Calculated properties

1. La4ZrSi2O12 (R-3, rhombohedral), -2.4% biaxial strain in the (0001) plane: r2SCAN meta-GGA cell volume per atom 11.5 A^3/atom
2. nickel (Fm-3m, cubic): PBEsol+SOC density of states N(E) averaged over approximately EF ± 0.2 eV 1.635 states/eV per atom, mean Fermi velocity ⟨vF⟩ 2.841 10⁵ m/s, largest local spin magnetic moment μ_spin 0.649 μB [experiment: ordered moment = 0.62 μB (for Ni, neutron scattering)]
3. ordered W0.5Mo0.5O3 (P4/n, tetragonal), +2% uniaxial strain along [100]: PET-OMat-S (machine-learned potential) strain energy Es 2.254 meV/atom, uniaxial stress (tension positive) 2.409 GPa
4. GeSi2C3 (P6_3mc, hexagonal), -0.8% biaxial strain in the (11-20) plane: MACE-MPA-0 (machine-learned potential) strain energy Es 2.034 meV/atom, average in-plane stress (σxx + σyy)/2 (tensile > 0) -3.694 GPa
5. Ta2CrC3 (Immm, orthorhombic), +1% biaxial strain in the (001) plane: GGA-PBE calculated band gap 0.00 eV
6. rhombohedral KO3I: PET-MAD-S 1.6 (machine-learned potential) cell volume per atom 17.6 A^3/atom [experiment: KO3I (P1): volume = 17.78 Å³/atom (diffraction)]
7. Au2Pb (Fd-3m, cubic), -1% biaxial strain in the (001) plane: GGA-PBEsol density 16.01 g/cm^3, mean nearest-neighbour distance 2.945 Å, d_min(Au–first shell) 2.783 Å, maximum distance from Au to its first-shell neighbors 2.815 Å, relative change in the (001) interplanar spacing 1.242 %
8. Nd3Ni6Al2 (Im-3m, cubic): GGA-PBE heat of formation -0.45 eV atom⁻¹